Computed values

Ba$_{2}$PtTiO$_{6}$ in Fm$\bar{3}$m by r²SCAN+U → volume 12.9 Å³ per atom
4H-GaN by HSE06 → volume 11.4 Å³ per atom
CuAgP$_{4}$ in P$\bar{1}$ by r2SCAN → volume 17.4 Å³ per atom
ordered Mg$_{0.25}$Hg$_{0.75}$ in Pm$\bar{3}$m by r2SCAN → volume 22.2 Å³ per atom
W5SbO18(NO2) in Cm by r²SCAN+U → volume 13.3 Å³ per atom
Cu2HgSiSe3S in Cm by r2SCAN → volume 21.6 Å³ per atom
TaNi$_{2}$Zn in Fm$\bar{3}$m by r2SCAN → volume 12.8 Å³ per atom
CsCuO$_{2}$F$_{4}$ in C2/m by r²SCAN+rVV10 → volume 17.5 Å³ per atom
Ta$_{2}$Hg in I4/mmm by r2SCAN → volume 18.7 Å³ per atom
K$_{5}$Ni$_{2}$O$_{4}$F in P4/ncc by r²SCAN+U → volume 20.1 Å³ per atom
PdZn in Cmmm by r2SCAN → volume 14.0 Å³ per atom [experimental value: PdZn (P4/mmm): volume 14.06 Å³/atom (diffraction)]
Hg$_{4}$Ni$_{4}$OF$_{13}$ in F$\bar{4}$3m by r2SCAN → volume 12.9 Å³ per atom
rock-salt GaAs by r2SCAN → volume 18.9 Å³ per atom [experimental value: GaAs (F-43m): volume 22.59 Å³/atom (diffraction)]
TaNb$_{2}$O$_{3}$ in P4/mmm by r2SCAN → volume 12.5 Å³ per atom
Ca$_{3}$Bi$_{2}$Sc$_{3}$Se$_{4}$ in P$\bar{3}$m1 by r²SCAN+rVV10 → volume 25.1 Å³ per atom
BeB$_{2}$O$_{4}$ in I$\bar{4}$ by r2SCAN → volume 6.9 Å³ per atom
RbTeO$_{3}$ in Cc by r2SCAN → volume 18.1 Å³ per atom
Sc$_{6}$Au$_{5}$ in Immm by r2SCAN → volume 20.6 Å³ per atom
CaVP$_{4}$O$_{12}$ in C2/c by r²SCAN+U → volume 13.2 Å³ per atom
Li$_{2}$C$_{9}$Br in P$\bar{3}$m1 by r2SCAN → volume 11.8 Å³ per atom
MoTcB$_{4}$ in Pmmn by r2SCAN → volume 9.2 Å³ per atom
RbGe in P$\bar{4}$3n by r²SCAN+rVV10 → volume 35.2 Å³ per atom [experimental value: volume 35.92 Å³/atom (296 K, diffraction)]
MgGa2GeSb4 in I-4 by r2SCAN → volume 30.2 Å³ per atom
SnI$_{2}$ in Fd$\bar{3}$m, non-spin-polarized by r²SCAN+rVV10 → volume 41.1 Å³ per atom
rock-salt BaSe in Fm-3m by r²SCAN+rVV10 → volume 36.1 Å³ per atom [experimental value: volume 35.94 Å³/atom (diffraction)]
Ba$_{2}$CeS$_{4}$ in Pbam by r²SCAN+rVV10 → volume 29.6 Å³ per atom
YAlS3 in Pnma by r2SCAN → volume 19.2 Å³ per atom
Ni$_{3}$PdO$_{8}$ in R$\bar{3}$m by r2SCAN → volume 10.7 Å³ per atom
MoTeSe in Pnnm by r²SCAN+rVV10 → volume 23.2 Å³ per atom
AuI in P4/nmm by optB86b-vdW → volume 29.1 Å³ per atom [experimental value: AuI (P42/ncm): volume 32.48 Å³/atom (diffraction)]
Pb$_{3}$Zn$_{3}$W$_{2}$O$_{12}$ in Ia$\bar{3}$d by r²SCAN+U → volume 13.4 Å³ per atom
HfZrSe2 in P-6m2 by r²SCAN+rVV10 → volume 19.8 Å³ per atom